Within PET-OMat-S (machine-learned potential), niobium tungsten molybdenum carbide (NbW4MoC6) (space group P-6m2, #187) is found to have a volume per atom of 10.7 Å3/atom.

Within LDA, AuPbBi intermetallic (space group P3m1, #156) is found to have a volume per atom of 27.0 Å3/atom.

Within PET-OMAD-S (machine-learned potential), Ba2CuO2F (space group R-3m, #166) is found to have an elastic stiffness constant C44 of 12.56 GPa, a Poisson's ratio ν_H in the Hill approximation of 0.368, a longitudinal wave velocity of the polycrystalline aggregate of 3.756 km s⁻¹, a v_t (polycrystal) of 1.714 km s⁻¹ and a Debye temperature Θ_D from the average sound velocity of 207.8 K.

Within GGA-PBEsol, Ba2SbBr (space group R-3m) is found to have a volume per atom of 40.5 Å3/atom.

NiTi (space group P21/m) was studied in HISS, where its volume per atom equals 13.3 Å3/atom. As measured, it has a volume of 13.64 Å³/atom (diffraction).

Within HISS, RbBrF2 (space group P63/mmc, #194) ((0001) biaxial strain, ε = +2%) (remark: without LO-TO splitting) is found to have a top zone-centre optical mode of 520 1/cm.

In2Ga2As3Sb (space group P3m1) (-0.8% uniaxial strain along [1-100]) was studied in r²SCAN, where its a equals 4.206 Å, its c-axis lattice parameter equals 14.06 Å, its crystallographic density D_x equals 5.483 g/cm³, its mean NN distance equals 2.551 Å, its minimum first-shell coordination distance d_min of Sb equals 2.731 Å and its maximum first-shell Sb–neighbour separation r_max equals 2.819 Å.

Within r²SCAN, Rh2CdHg3 intermetallic (space group Cmmm, #65) is found to have a formation energy of 0.06 eV atom⁻¹.

Within r²SCAN, delafossite CuInO2 (space group R-3m, #166) (uniaxial strain ∥ [0001]: -0.5%) is found to have a calculated band-gap energy of 0.70 eV.

ScZn2SbSO5 (space group P1, #1) was studied in SCAN+rVV10 (remark: doubtful: it includes the strain energy of another functional's geometry), where its enthalpy of mixing ΔH_mix from the R3 end members ScZn2SbO6 and ScZn2SbS6 equals 59.77 meV per atom.

TaGeAs (space group I4mm, #107) was studied in r²SCAN (remark: without LO-TO splitting), where its top zone-centre optical mode equals 237 1/cm.

Within HSE, cadmium mercury telluride (Cd7HgTe8) (space group P3m1, #156) is found to have a calculated smallest direct gap of 1.143 eV.

Within PET-OMat-S (machine-learned potential), CuIr3 intermetallic (space group Cmmm, #65) (uniaxial strain ∥ [100]: -2.4%) is found to have a strain energy per atom of 8.018 meV per atom and a stress along the uniaxial loading direction (positive for tension) of -7.910 GPa.

AlPO4 (space group P21, #4) ((001) biaxial strain, ε = +1.2%) was studied in SOGGA, where its volume per atom equals 16.1 Å3/atom. In experiments on unstrained AlPO4 (P3121), the volume is 12.89 Å³/atom (diffraction).

In2BAlSb4 (space group Pm, #6) was studied in PET-MAD-S 1.6 (machine-learned potential), where its Hill-averaged shear modulus G_H equals 27.46 GPa, its modulus of elasticity (Hill average) equals 69.89 GPa, its Poisson's ratio ν_H in the Hill approximation equals 0.272, its empirically estimated Vickers hardness equals 4.147 GPa, its longitudinal wave velocity of the polycrystalline aggregate equals 4.019 km s⁻¹ and its v_t (polycrystal) equals 2.248 km s⁻¹.

Within SevenNet-0 (machine-learned potential), D019 Fe3Sn (space group P63/mmc) (+3.6% shear strain between [11-20] and [0001]) is found to have a strain energy per atom of 1.858 meV per atom and a τ_shear of 1.171 GPa.